With DFT-PBEsol, we obtain for cubic Ta (Im-3m) a density of states within about 0.2 eV of the Fermi level of 1.310 states/eV per atom and a mean Fermi velocity of 6.090 10⁵ m/s.

Calculations on rhombohedral PbSiGeC (R3m) with PW91 yield a volume of 20.5 Å³/atom.

Calculations on gamma-TiAl (P4/mmm) with MS2 (remark: without LO-TO splitting) yield a top optical phonon of 307 cm-1.

Calculations on tetragonal Pt2Si (I4/mmm) with DFT-PBE yield a lattice constant a of 3.973 Å, a lattice constant c of 6.034 Å, a density of 14.59 g/cm³ and a mean distance to the nearest neighbour of 2.494 Å. In the lab, it shows a = 3.933, c = 5.91 Å and a density of 16.268 g/cm³ (X-ray).